DFT results

Task: estimate the r2SCAN result for FeRu (space group Pm-3m).
Answer: total magnetic moment per atom 0.00 μB per atom

Q: What does PBEsol give for HfNbO8Ti2 (space group Cmmm)?
A: The total magnetic moment per atom is 0.06 μB per atom.

Task: estimate the LDA+U result for La2NiO4 (space group I4/mmm) (at 2 GPa).
Answer: total magnetic moment per atom 0.13 μB per atom

Q: What does AM05+U give for gadolinia (space group P-4m2)?
A: The total magnetic moment per atom is 2.80 μB per atom.

Q: What does PBEsol give for FeNi (space group R-3m)?
A: The total magnetic moment per atom is 1.57 μB per atom.
In experiments on Fe0.5Ni0.5 (alloy, Fm-3m), the saturation moment per atom is 1.69 μB (experimental value quoted from Swartzendruber et al.).

Task: estimate the LDA+U result for copper diselenite (space group C2/c) (-0.75% biaxial strain parallel to (010)) (remark: not the ground state).
Answer: total magnetic moment per atom 0.00 μB per atom

Q: What does PBE give for Mn2NiO3 (space group P-3m1) (uniaxial strain ε = -1.6% along [0001]) (remark: doubtful: the cells may differ in a second way, such as a distortion that only some of them made, so their differences needn't come from the stated change)?
A: The total magnetic moment per atom is 1.75 μB per atom.

Q: What does HSE03 give for CoCsF4Li (space group P4/mmm) (at 3 gigapascals)?
A: The total magnetic moment per atom is 0.00 μB per atom.

Task: estimate the PBEsol result for Ba2MnSb4V (space group I-4m2) (remark: not the ground state).
Answer: total magnetic moment per atom 0.54 μB per atom

Task: estimate the PBEsol+U result for strontium manganite (space group P63/mmc).
Answer: total magnetic moment per atom 0.60 μB per atom

Task: estimate the PBEsol result for Mn2NiPd (space group Pmmm) (on the lattice of Mn2PtPd).
Answer: total magnetic moment per atom 0.00 μB per atom

Q: What does PBE give for chromium(III) fluoride (space group R-3c) (+2.4% biaxial strain parallel to (0001))?
A: The total magnetic moment per atom is 0.75 μB per atom.